DFT results

Task: estimate the PET-OMat-S (machine-learned potential) result for Li2RbPSe2S2 (Fmm2).
Answer: volume per atom 25 Å^3/atom

Task: estimate the PET-OMAD-S (machine-learned potential) result for In4CN2O (I-42m).
Answer: volume per atom 16 Å^3/atom

Q: What does rev-vdW-DF2 give for ZrSn3S6Se2 (C2/m)?
A: The volume per atom is 25 Å^3/atom.

Q: What does HISS give for Ag2CdVTe4 (I-42m) (-0.5% uniaxial strain along [001]) (remark: doubtful: it relaxed to a cell whose proportions differ from the given one's by over 8%)?
A: The volume per atom is 32 Å^3/atom.

Q: What does DFT-LDA give for YZrCu2Sn2 (P-6m2)?
A: The volume per atom is 19 Å^3/atom.

Task: estimate the DFT-LDA result for Sn7S2SeTe4 (R3m).
Answer: volume per atom 28 Å^3/atom

Q: What does GGA-PBEsol give for Mo (R-3m)?
A: The volume per atom is 16 Å^3/atom.
As measured, Mo (Im-3m) has a volume of 15.59 Å³/atom (diffraction).

Task: estimate the r2SCAN meta-GGA result for MgZn2AsClI2 (Pm).
Answer: volume per atom 30 Å^3/atom

Q: What does HSE06 hybrid DFT give for NaCuAl2Se4 (I-4)?
A: The volume per atom is 24 Å^3/atom.

Q: What does WC give for KNbO3 (Amm2)?
A: The volume per atom is 13 Å^3/atom.
In experiments on it, the volume is 12.94 Å³/atom (diffraction).

Task: estimate the r²SCAN+rVV10 result for NiCu2Sn4 (C2/m) (+1% uniaxial strain along [001]).
Answer: volume per atom 19 Å^3/atom

Q: What does GGA-PBEsol give for Sc4TiO8 (C2/m)?
A: The volume per atom is 12 Å^3/atom.

Task: estimate the HSE06 hybrid DFT result for LiZn2GaSe4 (I-42m).
Answer: volume per atom 23 Å^3/atom

Task: estimate the r²SCAN-L result for Al5N2As3 (R3m).
Answer: volume per atom 17 Å^3/atom

Q: What does r²SCAN+rVV10 give for YZrNi4Ga2 (P-6m2)?
A: The volume per atom is 15 Å^3/atom.

Q: What does rVV10 give for HfZr2SSe5 (Cm)?
A: The volume per atom is 26 Å^3/atom.

Task: estimate the r2SCAN meta-GGA result for C49 ZrSi2 (at 3 GPa).
Answer: volume per atom 16 Å^3/atom
In the lab, ZrSi2 (Cmcm) at ambient pressure shows a volume of 16.71 Å³/atom (diffraction).

Task: estimate the GGA-PBEsol result for NiCN2 (R-3m) (-4.5% biaxial strain in the (0001) plane).
Answer: volume per atom 9 Å^3/atom
In experiments on unstrained NiCN2 (P63/mmc), the volume is 9.98 Å³/atom (293 K, diffraction).

Q: What does r2SCAN meta-GGA give for Ag2SiSTe2 (Cmc2_1)?
A: The volume per atom is 27 Å^3/atom.

Task: estimate the DFT-LDA result for TaZrC (P3m1).
Answer: volume per atom 15 Å^3/atom

Task: estimate the r2SCAN meta-GGA result for Cs2SbOCl5 (I4mm).
Answer: volume per atom 30 Å^3/atom

Q: What does HSE06 hybrid DFT give for ordered Sn0.25Ge0.75O2 (Immm)?
A: The volume per atom is 10 Å^3/atom.

Task: estimate the HSE06 hybrid DFT result for SnCd3SSe3 (R3m).
Answer: volume per atom 23 Å^3/atom

Q: What does r2SCAN meta-GGA give for La2LuAlS6 (R3)?
A: The volume per atom is 23 Å^3/atom.